Simulation summary

a fit to the RPA's screening (on r2SCAN's bands) predicts that Ca$_{2}$Ti$_{3}$O$_{8}$ (C2/m, no. 12) has a range-separation parameter of the model dielectric function of 1.40 Å⁻¹.
r2SCAN meta-GGA gives the (21$\bar{3}$0) facet of NiSn (P6$_{3}$/mmc, no. 194) (spin polarisation off) an E$_{vac}$ − E$_{F}$ of 4.6 eV.
r2SCANh gives Mg$_{7}$Zn$_{16}$BeS$_{24}$ (Pm, no. 6) a net magnetic moment μ of 0.0 μ_B/atom.
r2SCAN meta-GGA predicts that the (110) facet of Y$_{3}$Al (Pm$\bar{3}$m, no. 221) has a surface energy per unit area of 1.1 J/m².
r2SCAN+rVV10 gives B20 RuGe (P213) a bulk modulus B$_{0}$ of 195 GPa.
r2SCAN+rVV10 predicts that the (11$\bar{2}$0) facet of Ba$_{2}$Mg$_{17}$ (R$\bar{3}$m, no. 166) has a surface energy per unit area of 0.8 J/m².
r2SCAN+rVV10 predicts that Ca5Sb2Te2 (Cmce) has a bulk modulus B$_{0}$ of 40 GPa.
r2SCAN meta-GGA predicts that YbSi3 (I4/mmm) has a formation energy from the elements of -0.3 eV atom⁻¹.
Experiment gives GaSe (P63/mmc) a band gap of 2.0 eV. G0W0 with the Wannier-Mott model (from r2SCAN) gives 2H beta-gallium(II) selenide (remark: with the binding by the Wannier-Mott model) a computed optical bandgap at the G0W0/BSE level of 2.19 eV and a lowest direct excitonic transition energy from G₀W₀ and the Bethe–Salpeter equation of 2.19 eV.
the study of doping limits (r2SCAN+rVV10, against HSE06's band edges) gives SrGe2P2 (P42mc) a p-type Fermi-level pinning energy above the valence-band maximum of 0.15 eV and a CBM energy minus n-type Fermi-level pinning energy of 0.17 eV.
r2SCAN meta-GGA gives ScCoAl (Amm2, no. 38) (remark: the magnetic order is undecided) a largest local moment of 1.68 Bohr magnetons, a magnetisation μ$_{0M}$ of 0.00 T, a magnitude of the spin polarisation P at the Fermi energy of 0.00 % and a magnetic energy difference ΔE = E$_{other}$ − E$_{FM}$ (lowest-energy other order) of -1 meV per magnetic atom.
RPBE gives the (110) facet of Ti$_{2}$CoNi (P4/mmm, no. 123) (slab: large) an E$_{ads}$(O) from RPBE of -2.38 eV.
r2SCAN meta-GGA predicts that Ba2YAg5S6 (C2/m) has a volume per atom of 23 A^3/atom.
r2SCAN meta-GGA predicts that Sr$_{2}$SnSe$_{4}$ (Ama2, no. 40) has a computed E$_{g}$ (direct) of 2.47 eV.
r2SCAN+U predicts that Fe$_{7}$Si$_{4}$O$_{16}$ (P1, no. 1) has a bulk modulus B$_{0}$ of 122 GPa.
r2SCAN+rVV10 predicts that tetragonal ULa2Te4 (I-42d) (remark: the magnetic order is undecided) has a net magnetic moment μ of 0.5 μ_B/atom.
r2SCAN meta-GGA predicts that a neutral O vacancy in V7O13 (P-1) (O-rich) has a formation enthalpy of 3.5 eV.
In the lab, NdTe (Fm-3m) shows a formation enthalpy of -72 kcal/mol (298 K). r2SCAN meta-GGA predicts that rock-salt neodymium monotelluride has a formation energy from the elements of -1.7 eV atom⁻¹.
r2SCAN meta-GGA predicts that Sc2N (R-3m) has a crystal density of 3.60 g/cm^3, an energy relative to competing phases of 49 meV atom⁻¹, an E$_{coh}$ of 5.70 eV atom⁻¹ and a Fermi-level density of states of 0.74 per eV per atom.
r2SCAN meta-GGA gives Cu$_{2}$InAlS$_{4}$ (I$\bar{4}$, no. 82) a formation energy from the elements of -0.8 eV atom⁻¹.
r2SCAN+rVV10 gives ordered Cd$_{0.4}$Zn$_{0.6}$S (R3m, no. 160) a formation energy from the elements of -0.9 eV atom⁻¹.
r2SCAN meta-GGA gives RuOs (P$\bar{6}$m2, no. 187) a crystal density of 17.59 g/cm^3, an energy relative to competing phases of 3 meV atom⁻¹, an E$_{coh}$ of 7.22 eV atom⁻¹ and a Fermi-level density of states of 0.67 per eV per atom.
DFT-LDA gives the (11$\bar{2}$1) facet of ScWSi (P$\bar{6}$2m, no. 189) a surface energy per unit area of 2.2 J/m².
r2SCAN+U predicts that the (21$\bar{3}$4) facet of La$_{3}$MoO$_{6}$ (R$\bar{3}$, no. 148) has a surface energy per unit area of 1.0 J/m².
r2SCAN meta-GGA gives Ca$_{3}$InN$_{3}$ (P6$_{3}$/m, no. 176) a crystal density of 3.82 g/cm^3, an energy relative to competing phases of 76 meV atom⁻¹ and an E$_{coh}$ of 4.02 eV atom⁻¹.
HSE06 hybrid DFT gives Sc2SiSe (I41/amd) a computed bandgap energy of 0.0 eV.
r2SCAN+rVV10 gives Sc2CoSn6 (Cmmm) a net magnetic moment μ of 0.0 μ_B/atom.
r2SCAN+rVV10 predicts that the (11$\bar{2}$) facet of Cu$_{2}$CdSiTeSe$_{3}$ (Cm, no. 8) has a surface energy per unit area of 0.6 J/m².
r2SCAN meta-GGA predicts that Fe$_{2}$Co$_{5}$Si (P4/mmm, no. 123) has a crystal density of 8.14 g/cm^3, an energy relative to competing phases of 35 meV atom⁻¹, an E$_{coh}$ of 4.93 eV atom⁻¹ and a Fermi-level density of states of 0.69 per eV per atom.
r2SCAN+U predicts that Ca$_{2}$CrTaO$_{6}$ (P2$_{1}$/c, no. 14) has a largest local moment of 2.40 Bohr magnetons, a magnetisation μ$_{0M}$ of 0.00 T and a magnetic energy difference ΔE = E$_{other}$ − E$_{FM}$ (lowest-energy other order) of -9 meV per magnetic atom.
r2SCAN meta-GGA gives the (110) facet of L21 Co$_{2}$FeSn a surface energy per unit area of 1.7 J/m².
Experimentally, CuBe (Pm-3m) has a volume of 9.82 Å³/atom (diffraction). r2SCAN+rVV10 gives B2 CuBe a volume per atom of 9 A^3/atom.